Calculated properties

| formula | symmetry | system | measured | functional | remark | result |
|---|---|---|---|---|---|---|
| (101)-oriented α-cristobalite SiO2 with 4.9 single surface silanol groups per square nanometer | - | etch step (*O)3SiF + CH3F(g) → (*O)2SiF2 + *OCH3 (CH3F breaking the Si-O back bond), lateral cell size: 1.63 nm² | - | r2SCAN+rVV10 | - | shift in the cell's outward dipole moment in the adsorbed-product state, referenced to the surface before the step 0.15 e Å |
| Ti2AlN | P63/mmc | Mo migration by the vacancy mechanism, on Al's site, paired with a vacancy of Al | - | optB86b-vdW on r2SCAN geometries | not checked against measurements | Eb(solute–vacancy), with Eb > 0 for attraction 0.01 eV |
| ordered Hf0.5Zr0.5O2 | Pc | (N_O + Al_Zr) complex, ordered alloy, ground-state structure in each charge state | - | HSE06 | the supercell may bias an open shell's anisotropy; not checked against measurements | rate of change of the formation energy with equibiaxial tensile strain in (001), charge +1, Fermi level at the top of the valence band -7 meV/%; slope of defect formation energy vs. tensile strain, uniaxial stress along [100], charge +1, Fermi level at the valence band edge -1 meV/% |
| O2-substituted 1T-PtSe2 single layer, O2 on the Se sublattice, free-standing | - | - | - | r2SCAN+rVV10 with spin–orbit coupling | the same atoms are lower as another defect; such values missed their lab check | acceptor level (0/−1) above Ev 1.68 eV; acceptor level (0/−1) below Ec -0.28 eV; vacuum-referenced (0/-1) charge transition level -4.07 eV |
| pyridine adsorbed on Ge(100)-(2×1), with one OH and one H on each dimer, and every OH on the same side of the row | - | coverage 0.78 × 10¹⁴ cm⁻², molecular state | - | ωB97M-V//r2SCAN+rVV10 | not checked against measurements | E_ads (negative for stable adsorption) -0.64 eV |
| the reaction Rh(EtCp)(CO)2* → Rh(cyclo[C(CHCH3)CHCHCHCH])(CO)2* + H* on Rh(111) | - | - | - | harmonic transition-state theory on r2SCAN+rVV10//rev-vdW-DF2 | the same calculation in rev-vdW-DF2 missed its lab check on barriers; it probably has a faster way to split; the slab's lower magnetic state isn't used | base-10 logarithm of the forward reaction rate constant in s⁻¹ at 200 °C 9.3; base-10 logarithm of the forward reaction rate constant in s⁻¹ at 300 °C 9.9; base-10 logarithm of the forward reaction rate constant in s⁻¹ at 400 °C 10.4; base-10 logarithm of the reactive sticking coefficient at 300 °C 0.0 |
| missing O atom with N added, near the boundary of amorphous Al2O3 on amorphous SiO2 | - | 0.6 Å into the a-Al2O3 from interface 1 | - | HISS | one site in one model; includes a wider rearrangement of the stack; the same calculation in HSE06 missed its lab check | Fermi level above the amorphous Al2O3 VBM at which charge states 0 and -1 have equal formation energy 4.01 eV |
| reaction CH3C(C)C(CH2)CH3* → CH3C(C)C(CH)CH3* + H* on Ru/Si-terminated CsCl-type RuSi(110) | - | - | - | harmonic transition-state theory on rev-vdW-DF2 | this method missed its lab check on barriers | base-10 logarithm of the forward reaction rate constant in s⁻¹ at 200 °C 7.1; base-10 logarithm of the forward reaction rate constant in s⁻¹ at 300 °C 8.2; base-10 logarithm of the forward reaction rate constant in s⁻¹ at 400 °C 9.0; base-10 logarithm of the per-site reverse rate constant in s⁻¹ at 300 °C and unit coverages 9.4 |
| a-InGaZnO4 cooled at a rate of 3 × 10¹² K/s | - | O atom (bonded to 2 In and 1 Zn; 3.02 Å from the defect) at interstitial H (charge +1; as a hydroxyl; nearest metals Ga at 2.5 Å, Ga at 2.6 Å, In at 2.6 Å, In at 2.7 Å and In at 2.7 Å) | - | r2SCAN | not checked against measurements; a learned potential made the glass; without the cell's charged background, about 0.2 eV higher per unit of positive charge; with the core hole its sign may differ | O 1s binding energy shift without final-state effects, relative to the O average in the defect-free film -0.50 eV; ΔEB(O 1s, initial state) with respect to the same site in the defect-free cell 0.15 eV |
| monoclinic hafnium(IV) oxide | P2_1/c | F_O, +1 charge state, on the oxygen site with 3 hafnium neighbors between 2.04 and 2.14 Å | - | r2SCAN | - | Bader charge on a single O atom at 3.0 Å from the defect centre -1.35 e; Bader charge on a single O atom at 3.3 Å from the defect centre -1.35 e; Bader charge on a single O atom at 3.6 Å from the defect centre -1.35 e; Bader charge on a single Hf atom at 3.6 Å from the defect centre 2.65 e; mean Bader charge per atom for 2 O atoms lying 4.0 Å from the defect center -1.35 e; mean Bader charge per atom for 2 O atoms lying 4.2 Å from the defect center -1.34 e |
| F on O's site in amorphous In-Ga-Zn oxide (In:Ga:Zn = 3:2:1) | - | at an O site originally bonded to Ga at 1.82 Å, Zn at 1.88 Å, In at 2.14 Å, Fermi level at the conduction band minimum, against ½F2 and ½O2 | - | r2SCAN | a learned potential made the glass; not checked against measurements; one site in one model | ΔEf (charge +1) -1.14 eV |
| α-aluminum(III) oxide | R-3c | Sb_Al, spin magnetic moments of 1 and 0 μB in charge states -3 and -4, respectively, metastable in charge state -4 | - | HSE06 | one charge is never the lowest (negative U); an unsure charge correction; such values missed their lab check | Franck–Condon shift dFC in charge state -3, from the geometry of charge state -4 1.61 eV; electron–phonon coupling strength (Huang–Rhys factor) in charge state -3, from the geometry of charge state -4 38; effective vibrational quantum ħΩ at charge -3 along the generalized coordinate Q between charge states -3 and -4 35 meV; Franck–Condon shift dFC in charge state -4, from the geometry of charge state -3 1.59 eV; electron–phonon coupling strength (Huang–Rhys factor) in charge state -4, from the geometry of charge state -3 35; effective vibrational quantum ħΩ at charge -4 along the generalized coordinate Q between charge states -3 and -4 38 meV |
| TaSi2 | P6222 | dissolved Ru, rich limits set by the pure elements or spontaneous vacancies, ignoring other compounds | - | RPBE on r2SCAN geometries | the same calculation in r2SCAN missed its lab check; this route is in doubt | Ta-rich equilibrium activation enthalpy of diffusion via V_Ta, with its most stable site as the zero of energy 8.29 eV; activation energy for Ta-vacancy-mediated diffusion at equilibrium under Si-rich conditions, referenced to the most stable site 6.92 eV |
| gaseous GeHF2Cl⁻ | - | doublet, anion of: chlorodifluorogermane | - | ωB97X-D3(BJ) | - | integrated spin density on the H atom (Hirshfeld partitioning) 0.07; lowest Hirshfeld spin population among the fluorine atoms 0.04; maximum Hirshfeld spin population on a single F atom 0.11; integrated spin density on the Cl atom (Hirshfeld partitioning) 0.20 |
| interstitial H near the interface of amorphous HfO2 on amorphous Al2O3 | - | 0.3 Å into the amorphous Al2O3 from interface 2, bonded to 1 O at charge +1, bonded to 2 Hf at charge -1 | - | HSE06 | one site in one model; a metastable level; not converged with the cell's size; this method missed its lab check; includes rebonding | energy of the vertical 0 → -1 charge transition level measured from the valence band edge of amorphous HfO2 4.42 eV; Franck-Condon relaxation energy in charge state -1 after the vertical transition from 0 3.07 eV; energy of the vertical -1 → 0 charge transition level measured from the valence band edge of amorphous HfO2 -0.04 eV; Franck-Condon relaxation energy in charge state 0 after the vertical transition from -1 1.38 eV; offset ΔQ of the potential energy minima in the configuration coordinate diagram, 0/-1 16.0 amu^½ Å |
| single Ru adatom on Ru(0001) under 1.5% biaxial tensile strain | - | - | - | PBEsol | not checked against measurements | minimum activation energy for surface diffusion by hopping 0.624 eV |
| m-zirconium(IV) oxide | - | Li_Zr, net magnetization 1 μB (q = -2), 0 μB (q = -3) | - | HISS + one-dimensional multiphonon theory with HSE06 coupling | one charge is never the lowest (negative U); the host also self-traps holes; from an extrapolated curve; near or past the s-wave limit, so it only shows fast capture; such values missed their lab check badly, and real capture can be far faster | hole capture cross section by direct multiphonon emission at 300 K for the defect in charge state -3 1.6e-12 cm² |
| boron monoarsenide (BAs) | F-43m | substitutional Tl solute on the B site at a coherent (111) twin boundary, rotational twin, defect charge q = 0 | - | r2SCAN (VASP) | not checked against measurements | ΔE_seg (site adjacent to the fault plane, nearest position, negative = segregation favored) -0.194 eV; change in the fault energy per 1% of sites (of the B sites, estimated for a dilute random solution) -0.6 mJ/m² |
| Lu4C7 | P2_1/c | geometry optimized at the r²SCAN level, axis convention a < c < b | - | r2SCAN with spin–orbit coupling + Boltzmann transport with a constant relaxation time | the same calculation in r2SCAN missed its lab check on Hall coefficients for a constant mean free path; its Fermi surface is small, so slight doping could change this greatly; it has a gap, or nearly one, in some functional, so may be no metal; the mean Hall coefficient's sign depends on the scattering that is assumed; so anisotropic that a polycrystal's value can lie far from the mean | direction-averaged initial slope dρ_H/dB of the ordinary Hall resistivity at 295 K (negative if electron-like) -44.6 ×10⁻¹⁰ m³/C |
| SiH3 adsorbate on the silicon-terminated (111) face of CoSi2 already covered by 16.1 additional silicon atoms per square nanometer | - | periodic surface cell of 1.12 square nanometres | - | rev-vdW-DF2 | - | shortest Si_ads–Si_surf distance 2.36 angstrom; d_Si–H of the adsorbed species 1.49 angstrom |
| CuAu-ordered GaAlAs2 | P-4m2 | Ru on Ga's site, an ordered alloy | - | HSE06 | a charge may not be stable | minimum stable charge state -2 e |
| gas-phase reaction TeI2 + H2O → TeI(OH) + HI | - | - | - | ωB97M(2)//PBE0-D3(BJ) | not checked against measurements | ΔH_rxn at 298 K 93.7 kJ mol⁻¹ |
| Mn_W–H_ad complex in free-standing monolayer 2H-WS2 | - | - | - | rev-vdW-DF2 | a lower bound, as the guest's own compounds aren't counted; not checked against measurements | formation energy when neutral (W-rich, with Mn from α-Mn and H from H2 gas) 2.52 eV; formation energy when neutral (S-rich, with Mn from α-Mn and H from H2 gas) 0.03 eV |
| subsurface oxygen occupying an interstitial position in Pd(100) | - | 1.6 O nm⁻², minimum-energy subsurface site no deeper than 2.15 Å | - | rev-vdW-DF2 | - | lowest of the three O normal-mode frequencies in a rigid host 343 cm⁻¹; middle of the three vibrational frequencies of O (host atoms fixed) 392 cm⁻¹; largest of the three oxygen vibration frequencies in the rigid-lattice approximation 561 cm⁻¹ |
| NaPt3B | P6/mmm | - | a = 5.547, c = 5.504 Å (diffraction) | r2SCAN | - | unit cell dimension a 5.559 angstrom; unit cell dimension c 5.523 angstrom |
| an isolated pair of neutral Ne and Cs atoms | - | lowest electronic state found, classical scattering by the repulsive part of the potential, by centre-of-mass energy | - | scalar-relativistic Hartree-Fock | not checked against measurements; the basis may hold a barely bound electron too tightly | σMT(E = 3000 eV) 0.499 Å² |
| bare silicon (001) surface with a 2×1 reconstruction | - | band of the bend of SiH bonded to two Cl and Ge (the lower in wavenumber of 2 such; one mode per cell) at the reacting site after the step SiH2Cl2(g) → SiHCl2* + H* (at the two atoms of one dimer (bare Si and bare Ge)), slab model with a cell area of 2.4 nm² | - | r2SCAN+rVV10 | the product may have lower forms | vibrational frequency in the harmonic approximation 736 cm⁻¹; harmonic band position after H → D exchange 560 cm⁻¹ |
| tantalum(III) nitride (TaN) | P-62m | Cl bound to the N vacancy | - | PBEsol on rescaled r2SCAN geometries | not checked against measurements; the small cell strains the interstitial, raising its energy | log₁₀ cv for 50% Cl trapping at 100 °C (cv in vacancies per host atom) -47.1; log₁₀ cv for 50% Cl trapping at 400 °C (cv in vacancies per host atom) -25.9; log₁₀ cv for 50% Cl trapping at 800 °C (cv in vacancies per host atom) -16.1 |
| amorphous In-Zn-O with In:Zn = 1:3 | - | H atom (neighbours Zn at 1.74 Å (which has 3 O), Zn at 1.85 Å (4 O), In at 2.13 Å (6 O); nearest O at 2.18 and 2.34 Å) with the most spin in its sphere at interstitial H (charge 0; as H on metal; nearest metals Zn at 1.7 Å, Zn at 1.9 Å, In at 2.1 Å, In at 2.7 Å and Zn at 3.1 Å) | - | HSE06 on r2SCAN geometries | a learned potential made the glass; the structure isn't a minimum in HSE06; this form is never the stable one in HSE06 | s-projected atomic spin population (PAW sphere) 0.202 electrons |
| extra H atom at an interstitial site near the amorphous HfO2/amorphous InGaZn4O7 interface | - | 6.4 Å from interface 2 in a-InGaZn4O7, bonded to 1 O for q = +1 and to 1 Ga for q = -1 | - | r2SCAN | one site in one model; one charge is only metastable; the same calculation in HSE06 missed its lab check | Fermi level above the amorphous InGaZn4O7 VBM at which charge states +1 and 0 have equal formation energy 4.35 eV; Fermi level above the amorphous InGaZn4O7 VBM at which charge states +1 and -1 have equal formation energy 2.61 eV |
| Σ17 (410) symmetric grain boundary with tilt axis [001] in fcc-Ag | - | - | - | RPBE | not checked against measurements | work of separation into two free surfaces 0.90 J/m2 |
| the reactant complex of the gas-phase reaction Ru(tmm)(CO)2 + HOSiH2OSiH2OH → RuH(OSiH2OSiH2OH)(tmm)(CO)2 | - | singlet; second reactant: a molecular model of a pair of neighbouring silanols; surface modeled: silica; tmm: trimethylenemethane | - | PW6B95-D3(BJ)//ωB97X-D3(BJ) | not checked against measurements | relative enthalpy at 298 K (vs. separated reactants) -116.6 kJ mol⁻¹ |